HSE06@PBE predicts that Ga2TeSe (P3m1) has a calculated minimum direct energy gap of 0.922 eV. In experiments on GaTe0.5Se0.5 (alloy, monoclinic, C2/m), the band gap is 1.8 eV (nanostructure, photoluminescence).

PBE+D3 gives the (010) surface of BiSbSeTe2 (Cm) (film thickness 8.5 Å) a calculated minimum direct energy gap of 0.585 eV.